Computed values

[LMBJ] tetragonal CeSnO4 (P4/mmm, #123), under biaxial strain of -4.5% in the (001) plane, other dimensions fixed: calculated band gap E_g = 2.2 eV
[evGW0@r²SCAN] rhombohedral ScIn3GaN5 (R3m, #160): calculated band gap E_g = 1.1 eV
[HSEsol+SOC] hexagonal ZrNbAlC (P6_3mc, #186): calculated band gap E_g = 0.0 eV
[DD-r²SCANH] tetragonal GaAl2P2Sb (I-4m2, #119): calculated band gap E_g = 1.8 eV
[r2SCAN] tetragonal Pd2AuAl3 (P4/mmm, #123): calculated band gap E_g = 0.0 eV
[HSE06] cubic Hf3N4 (I-43d, #220), +1.5% axial strain in the [110] direction: calculated band gap E_g = 1.9 eV [experimental value: unstrained Hf3N4 (I-43d): band gap = 1.8 eV (at an unstated temperature, by x-ray absorption and emission)]
[r²SCAN+rVV10] cubic SnSe2 (Pa-3, #205): calculated band gap E_g = 0.0 eV [experimental value: SnSe2 (trigonal, P-3m1): band gap = 0.97 eV]
[rVV10] triclinic BiPS (P1, #1) (remark: doubtful: the cells may differ in a second way, such as a distortion that only some of them made, so their differences needn't come from the stated change): calculated band gap E_g = 0.5 eV
[r2SCAN] tetragonal SnTiGe2Te2 (P4mm, #99), +2.4% axial strain in the [001] direction: calculated band gap E_g = 0.0 eV
[PBEsol] cubic LaAl3 (Pm-3m, #221): calculated band gap E_g = 0.0 eV
[HSE06] monoclinic Ag2Ga2SSe3 (C2, #5): calculated band gap E_g = 1.6 eV
[r²SCAN+rVV10] BePb3S4 (I-42m): calculated band gap E_g = 0.3 eV
[SCAN+rVV10] tetragonal La2InSn (P4/mmm, #123), cell parameters taken from La2InGa: calculated band gap E_g = 0.0 eV
[RS-DDH] trigonal ordered Cd0.75Hg0.25Te (P3m1, #156): calculated band gap E_g = 0.9 eV [experimental value: Cd0.75Hg0.25Te (alloy, F-43m): optical gap = 1.03 eV (film, electrodeposited, annealed at 300 C, optical absorption)]
[M06-2X] tetragonal Y2ScInN4 (P4/mmm, #123), under biaxial strain of -1.5% in the (001) plane, other dimensions fixed: calculated band gap E_g = 4.2 eV
[Hartree-Fock+SOC] SrPb3S4 (R-3m), -1% uniaxial strain along [1-100]: calculated band gap E_g = 6.0 eV